First-principles data

We ran revPBE on Ga$_{2}$NP in P3m1, no. 156 (biaxial ε$_{∥}$ = +3%, (0001) plane) and found that its density of states at the Fermi energy is 0.077 states/eV per atom.
We ran PBE+D3(BJ) on hexagonal GaTe in P6$_{3}$/mmc, no. 194 and found that its bulk modulus K is 27 GPa. When GaTe (C2/m) is measured, the bulk modulus is 36.1 GPa (high-pressure diffraction).
When Li2PbHfSe4 in Pmm2 (at 1 GPa) is calculated with GLLB-SC (remark: doubtful), the electron effective mass m* is 0.50 m₀.
We ran DFT (PBEsol) on wurtzite AlN in P63mc and found that its theoretical energy band gap is 4.06 eV. When it is measured, the band gap is 6.2 eV (2H, 300 K).
We ran PET-OMAD-S (machine-learned potential) on InGaAl2N4 in P1 and found that its heat of formation is -0.86 eV atom⁻¹.
When Cu$_{3}$F$_{12}$K$_{4}$Ni in Im$\bar{3}$m, no. 229 is calculated with r2SCAN meta-GGA, the magnetic moment is 0.05 μB/atom.
When HgAl2S4 in I-4 is calculated with DFT (PBEsol), the heat of formation is -0.86 eV atom⁻¹.
We ran DFT (PBE) on corundum-type O$_{3}$Ti$_{2}$ and found that its average volume per atom is 10.5 Å3/atom. In experiments on O3Ti2 (R-3c), the volume is 10.44 Å³/atom (diffraction).
We ran Stillinger-Weber (force field) on Cd2SSe in P-4m2 (+4.5% biaxial strain in the (001) plane) (remark: without LO-TO splitting) and found that its highest phonon wavenumber at q = 0 (without LO–TO splitting) is 359 cm⁻¹.
We ran SevenNet-0 (machine-learned potential) on Cu2ZnSnS4 in I-42m and found that its average volume per atom is 20.4 Å3/atom. Measurements on Cu2ZnSnS4 (I-4) find a volume of 20.02 Å³/atom (293 K, diffraction).
We ran MACE-MPA-0 (machine-learned potential) on Sr2HfLaO6 in Fm-3m and found that its average volume per atom is 16.8 Å3/atom.
We ran PW91 on MgO$_{3}$Zn$_{2}$ in P6$_{3}$mc, no. 186 (external pressure of 12 GPa) and found that its theoretical E$_{g}$^dir is 1.682 eV. Measurements on MgO3Zn2 (alloy, P63mc) find a band gap of 3.99 eV (film, optical transmission).
When ordered InSb$_{0.25}$P$_{0.75}$ in P$\bar{4}$3m, no. 215 (biaxial ε$_{∥}$ = +1.5%, (001) plane) is calculated with GFN1-xTB (tight binding), the average volume per atom is 28.5 Å3/atom.
We ran DFT (PBEsol) on CoIr in R$\bar{3}$m, no. 166 (uniaxially strained by +1.2% along [0001]) and found that its average volume per atom is 12.6 Å3/atom.
When Al$_{3}$Ga$_{2}$InP$_{6}$ in Pm, no. 6 is calculated with DFT-LDA, the directionally averaged hole effective mass (harmonic mean) is 0.301 m₀.
When O$_{3}$SeZn in Pbca, no. 61 (+2.25% [100] uniaxial strain, lateral dimensions fixed) is calculated with DFT (PBEsol), the average nearest-neighbor distance is 1.779 Å, the smallest first-neighbour distance of selenium is 1.715 Å and the first-shell Se bond distance (max.) is 1.754 Å.
When ordered InP$_{0.2}$As$_{0.8}$ in I$\bar{4}$m2, no. 119 (biaxial ε$_{∥}$ = +1.5%, (001) plane) is calculated with DFT (PBE), the total energy per atom referenced to zero strain is 2.730 meV per atom and the mean in-plane normal stress in the tension-positive convention is 1.011 GPa.
We ran DFT-LDA on WReS2Te2 in #187 and found that its DOS near E$_{F}$ (about ±0.2 eV) is 0.383 states/eV per atom.
When TlGaF4 in I-4m2 is calculated with PET-MAD-S 1.6 (machine-learned potential), the elastic stiffness coefficient c$_{44}$ is 13.19 GPa, the VRH Poisson's ratio is 0.326, the isotropic aggregate V$_{P}$ is 2.724 km/s, the transverse wave speed c$_{T}$ in a polycrystalline solid is 1.383 km/s and the Θ$_{D}$ (elastic) is 178.8 K.
When O$_{3}$Tc in Pm$\bar{3}$m, no. 221 is calculated with PET-MAD-S 1.6 (machine-learned potential), the isotropic aggregate V$_{P}$ is 9.231 km/s, the transverse wave speed c$_{T}$ in a polycrystalline solid is 5.226 km/s and the Θ$_{D}$ (elastic) is 735.9 K.
When B4AlNAs4 in R3m (on the lattice of B4AlNP4) is calculated with HSE06 hybrid DFT, the theoretical energy band gap is 1.26 eV.
When Co$_{2}$IrPt in C2/m, no. 12 (biaxial ε$_{∥}$ = +1%, (001) plane) is calculated with DFT (PBEsol), the cell length a is 8.630 Å, the unit cell dimension b is 2.672 Å, the length of lattice vector c is 4.575 Å, the density ρ is 16.19 g cm⁻³, the average nearest-neighbor distance is 2.580 Å and the smallest first-neighbour distance of platinum is 2.642 Å.
We ran DFT (PBEsol) on high-temperature clinoenstatite (MgO$_{3}$Si) in C2/c, no. 15 and found that its smallest first-neighbour distance of magnesium is 2.007 Å and its first-shell Mg bond distance (max.) is 2.288 Å.
We ran DFT (PBEsol) on C$_{2}$Co$_{3}$Fe$_{3}$Zn$_{2}$ in P4mm, no. 99 (biaxial ε$_{∥}$ = +1%, (001) plane) and found that its cell length a is 3.743 Å, its length of lattice vector c is 7.383 Å, its density ρ is 8.012 g cm⁻³, its average nearest-neighbor distance is 2.005 Å, its smallest first-neighbour distance of carbon is 1.835 Å and its first-shell C bond distance (max.) is 1.872 Å.